Calculated properties

DFT-PBE run on Mg6Se2STe3 [P-62m] finished: average electron effective mass = 0.32 m0
DFT-r2SCAN run on PbSi2Ge3 [P3m1], Ge_Pb⁰ defect, 24 atoms per supercell finished: density of states N(E) averaged over approximately E_F ± 0.4 eV = 0.122 states/eV per atom
DFT (LDA) run on NaHg2 [P6/mmm], (10-10) surface, 17.9 Å film finished: calculated band gap E_g = 0.00 eV [observed: bulk NaHg2 (hexagonal, P6/mmm): band gap = 0 eV (a metal, no gap)]
r2SCAN+D4 run on Li3Al2GaO6 [C2/m] finished: cell volume per atom = 8.2 A^3/atom
DFT-PBE run on TaNbN [P3m1], V_Ta⁰ defect, 27 atoms per supercell finished: density of states N(E) averaged over approximately E_F ± 0.4 eV = 0.454 states/eV per atom
PET-OMat-S+D3(BJ) (machine-learned potential) run on In2ScAlN4 [Cm], (010) slab, 6.9 Å thick film finished: surface energy = 1.69 J m⁻²
MACE-MPA-0 (machine-learned potential) run on lithium carbonate [C2/m] finished: cell volume per atom = 9.5 A^3/atom [observed: Li2CO3 (C2/c): volume = 9.74 Å³/atom (diffraction)]
DFT-r2SCAN run on Ag4Br3Cl [P-43m] finished: polycrystalline longitudinal sound velocity = 2.672 km s⁻¹, isotropic aggregate V_S = 0.633 km s⁻¹, Debye temperature (elastic) = 69.69 K
DFT-PBEsol run on hafnium titanate [Pmma], (100) slab, 5.8 Å thick film finished: CBM depth below vacuum = 4.25 eV
DFT-PBEsol run on MgO [Fm-3m], (110) surface, 6.0 Å film finished: CBM depth below vacuum = 2.73 eV [observed: MgO (Fm-3m): electron affinity = 1.2 eV]
DFT-PBEsol run on 3C-gallium phosphide, (110) slab, 5.8 Å thick film finished: surface energy = 0.94 J m⁻² [observed: surface energy = 1.9 J/m² (zinc-blende, (110) face)]
optB88-vdW run on Sn3Ge4Si5 [P3m1], neutral Si-on-Ge antisite (site 2 of 4), 36-atom cell, from the pure elements (remark: doubtful: it includes the strain energy of another functional's geometry) finished: E_form = 0.03 eV
DFT-PBEsol run on Ga2InAsSb2 [P3m1], (11-20) surface, 6.5 Å film finished: E_vac − E_VBM = 4.75 eV
HSE06@PBE run on InGaP2 [P3m1], (11-20) slab, 8.1 Å thick film finished: CBM depth below vacuum = 3.50 eV
DFT-PBEsol run on lithium hexafluorophosphate [R-3], As_P defect, 1 of 4 replaced finished: calculated largest energy gap near the Fermi level = 5.532 eV, calculated HOMO-LUMO energy gap ΔE_HL = 5.532 eV
DFT-PBE run on Ga2NP [R3m], (11-20) slab, 3.6 Å thick film finished: average nearest-neighbor distance = 1.978 Å, film thickness (nucleus to nucleus) = 2.670 Å, smallest interatomic separation = 1.863 Å